First-principles data

Task: estimate the BEEF-vdW result for Zn3Sr2Ge5 (P-4m2, tetragonal).
Answer: volume 22.6 Å³/atom

Task: estimate the CHGNet 0.3.0 (machine-learned potential) result for LaAu2Li2 (I4/mmm) (+1.6% biaxial strain in the (001) plane) (remark: doubtful: it relaxed to a cell whose proportions differ from the given one's by over 8%).
Answer: volume 21.3 Å³/atom

Q: What does PBEsol give for RbSeO2F (P21/m)?
A: The volume is 20.0 Å³/atom.

Q: What does HSE06+D3(BJ) give for ZrTaReMoS8 (Pmm2)?
A: The volume is 17.9 Å³/atom.

Q: What does rev-vdW-DF2 give for GeHf4S7Se3 (P3m1, trigonal)?
A: The volume is 22.4 Å³/atom.

Task: estimate the HSE06 result for Ta13Cu3 (Amm2, orthorhombic).
Answer: volume 17.1 Å³/atom

Task: estimate the PBEsol result for NiCuBaF6 (C2, monoclinic).
Answer: volume 15.2 Å³/atom

In experiments on unstrained Ti3La4O12 (R-3), the volume is 12.33 Å³/atom (diffraction).
Task: estimate the r2SCAN result for Ti3La4O12 (R-3, rhombohedral) (biaxial ε∥ = +1.6%, (0001) plane).
Answer: volume 12.6 Å³/atom

Q: What does PBEsol give for PdZrSi (Pnma, orthorhombic) (biaxial ε∥ = +4.5%, (001) plane)?
A: The volume is 17.0 Å³/atom.

Task: estimate the r2SCAN result for Ga2B3NSb4 (R3m, rhombohedral).
Answer: volume 19.6 Å³/atom

Q: What does r2SCAN give for IrTiO4 (I4_1md, tetragonal)?
A: The volume is 10.6 Å³/atom.

Q: What does PBEsol give for Sn4Pt2Mg3 (C2/m, monoclinic)?
A: The volume is 20.7 Å³/atom.

Q: What does r²SCAN+SOC give for YPt2B2C (I4/mmm) (-2% uniaxial strain along [001])?
A: The volume is 12.7 Å³/atom.

Task: estimate the MACE-MPA-0 (machine-learned potential) result for ordered Ga0.2Al0.8P0.2As0.8 (R3m, rhombohedral).
Answer: volume 22.8 Å³/atom

Task: estimate the PBEsol result for Al8N2P4SbAs (Amm2) (-1.5% uniaxial strain along [001]).
Answer: volume 18.3 Å³/atom

Task: estimate the PBEsol result for CoFeB2 (Amm2, orthorhombic).
Answer: volume 7.7 Å³/atom